Calculated properties

Sn8W8O33 [P1], neutral O vacancy, O-rich by r2SCAN+U -> formation energy E_f 0.72 eV
PaSnGe(021) slab [Cmcm] by RPBE -> DFT (RPBE) adsorption energy for H* -0.04 eV
Mn2FeRh4Sn [Pmmn], (001) surface by r²SCAN -> surface energy per unit area 1.65 J/m^2
CaZnGa4O8 [F-43m] by a hybrid's calculation of manganese's light (HSE06 ΔSCF on r2SCAN+U's structure, scaled to measurement) -> photon energy of Mn(II) emission 2.45 eV
PtSbP [P213] by HSE06 -> formation enthalpy -0.65 eV atom⁻¹
Ag4SnGe3P4H12I8Br4 [P1] by HSE06 -> volume 28.5 Å³/atom
Pb3Ta4O13 [R3m] by r²SCAN -> bulk modulus 125 GPa
B7AsP6 [C2] by r²SCAN -> formation enthalpy -0.43 eV atom⁻¹
Cs4KSnWO3F9 [Pm] by derived from HSE06, and from the study of self-trapping (r2SCAN, with the carrier's self-interaction removed), with any spin-orbit correction -> calculated electron polaron level relative to the valence band maximum, with any spin-orbit correction to Eg 1.82 eV
HfRe [Fd-3m] by PBEsol -> formation enthalpy -0.11 eV atom⁻¹
CsTh2AsP2 [P-3m1], elements: metals by r2SCAN+rVV10 -> minimum site-exchange energy of two unlike atoms 4.66 eV
NiAuPb3 [P21/m] by r²SCAN -> shear elastic modulus 16 GPa, E-modulus 45 GPa
FeHf29N40 [C2/m] by r²SCAN -> maximum local moment m_max 3.21 μ_B, saturation magnetisation μ_0M_s 0.00 T, energy of the lowest non-ferromagnetic order relative to the ferromagnetic state -2 meV per magnetic atom
beta-bismuth oxide by r²SCAN -> shear elastic modulus 30 GPa, E-modulus 71 GPa; vs lab value: Bi2O3 (β (tetragonal)): Young's modulus = 90 GPa (490 nm film on fused quartz, (021) oriented, nanoindentation)
GeS2 (germanium disulfide) [I-42d], point defect Mn_Ge by the study of a defect in HSE06 (in r2SCAN's lattice) -> depth of the defect donor level from the conduction band edge (HSE06 hybrid functional) 3.51 eV, defect acceptor charge transition level (CTL) relative to EV from the HSE06 hybrid functional 1.05 eV, deepest defect level from the nearest band edge (HSE06) 1.60 eV
hcp Ir [P63/mmc] by r²SCAN -> shear elastic modulus 155 GPa, E-modulus 410 GPa; vs lab value: Ir (Fm-3m): shear modulus = 209 GPa (polycrystal, 298 K); Ir (fcc, Fm-3m): Young's modulus = 520 GPa
Mo3RhPt2 [Pmma] by PBEsol -> calculated Eg 0.00 eV
Ba2Be2Al2O7 [P312] by r²SCAN -> density ρ 4.05 g cm⁻³, energy above the lowest-energy combination of other phases 15 meV atom⁻¹, cohesion energy 6.12 eV atom⁻¹
BaAuC6 [Pmm2] by r2SCAN+rVV10 -> bulk modulus 104 GPa
SnWO4 (tin tungstate) [P213] by r²SCAN -> shear elastic modulus 17 GPa, E-modulus 40 GPa
Mg2TiSnAs4 [I-42m] by HSE06+D3 -> volume 25.3 Å³/atom
NaIr5P3 [P4/nmm] by r²SCAN -> formation enthalpy -0.51 eV atom⁻¹
Li6W2Te3Se4 [C2] by r2SCAN+rVV10 -> bulk modulus 33 GPa
CuBe3AlO5 [P63mc], (11-20) surface by PBEsol -> surface energy per unit area 1.50 J/m^2
Cs3Bi2Ta3O12 [R-3m] by r²SCAN -> volume 20.5 Å³/atom
CrVO3 [R-3] by r2SCAN+U -> density ρ 5.05 g cm⁻³, energy above the lowest-energy combination of other phases 1 meV atom⁻¹
ordered ZnTe0.8S0.2 [Imm2] by HSEsol -> calculated minimum vertical gap between the valence and conduction bands 1.90 eV, bandgap calculated with spin–orbit coupling (SOC) 1.70 eV, density ρ 5.54 g cm⁻³, energy above the lowest-energy combination of other phases 30 meV atom⁻¹
GeP2N4(110) slab [Pna21] by r2SCAN+rVV10 -> surface energy per unit area 1.18 J/m^2
ZnBe4Se5(010) slab [Cmc21] by r2SCAN+rVV10 -> surface energy per unit area 0.61 J/m^2
CeSn3O8 [P2/c] by r²SCAN -> density ρ 6.89 g cm⁻³, energy above the lowest-energy combination of other phases 45 meV atom⁻¹, cohesion energy 5.33 eV atom⁻¹
Li4Ta3Mo4Re3N16 [Amm2] by an optimally tuned hybrid (PBE-based) -> tuned SR EXX fraction 7.0 %, Wannier spread Ω of the orbital used for tuning 3.53 Å²
CuGa2AsTe2 [I-4m2] by r2SCAN+rVV10 -> formation enthalpy -0.34 eV atom⁻¹